Simulation summary

LaNiRhSn2 (P4/nmm), -4.5% (001) biaxial strain, out-of-plane dimension fixed by r²SCAN (remark: doubtful) → average DOS within approximately ±0.2 eV of the Fermi level 0.419 states/eV per atom
C4H12Br4FeAs (F-43m) by r²SCAN+rVV10 → mean atomic volume 15 Å3/atom
Ga6AlN3As4 (R3m), on the lattice of Ga6AlN3P4 by r²SCAN → ⟨dNN⟩ 2.096 Å, mean As-site bond distance (CN = 4) 2.311 Å
rhombohedral BiFeO3 (R3c) by MACE-MPA-0 (machine-learned potential) → mean atomic volume 13 Å3/atom; vs expt.: volume = 12.47 Å³/atom (295 K, diffraction)
RbPdF6 (R-3m) by r²SCAN → mean atomic volume 16 Å3/atom
SbNiO3 (Pnma) by OFR2 (remark: not the ground state) → net magnetic moment μ 0.4 μB per atom
ordered Mg0.5Cd0.5Te (Cm) by HSE06 → calculated band-gap energy 2.3 eV
Hg8Ge (I4/mmm) by PET-MAD-S 1.6 (machine-learned potential) → elastic stiffness coefficient c11 31.70 GPa, elastic stiffness coefficient c12 29.64 GPa, elastic stiffness coefficient c13 31.37 GPa, elastic stiffness coefficient c33 33.81 GPa, elastic stiffness coefficient c44 -8.20 GPa
Ni7Cu2 (C2/m) by PBEsol+SOC → calculated band-gap energy 0.0 eV
IrPtSi2 (Pmc2_1) by TM → average DOS within approximately ±0.2 eV of the Fermi level 0.151 states/eV per atom
CdNiOS (P4/nmm) by PBEsol → average DOS within approximately ±0.2 eV of the Fermi level 0.522 states/eV per atom
Sc2NiCu2 (I4/mmm) by PBEsol → average DOS within approximately ±0.2 eV of the Fermi level 0.503 states/eV per atom
B1 AlN, uniaxial strain ε = +1.5% along [001] by rVV10 → orientationally averaged effective hole mass (harmonic average) 0.611 m₀, energy difference ΔE with respect to the unstrained lattice 1.651 meV per atom, applied uniaxial stress (σ > 0 for tension) 4.068 GPa
ScAuV2O7 (C2) by r²SCAN-L → calculated band-gap energy 1.8 eV
C7H7Cl2CuN7 (P-1) by mTASK → maximum spin magnetic moment on a single atom 0.627 Bohr magnetons
Mg3Nb2O8 (C2/m) by HSE06 → unit-cell parameter a 10.45 Å, unit-cell parameter b 6.077 Å, cell parameter along the c axis 5.174 Å, mass density 4.199 g/cm³, ⟨dNN⟩ 1.900 Å, angle between the a and c axes of the conventional cell 111.5 deg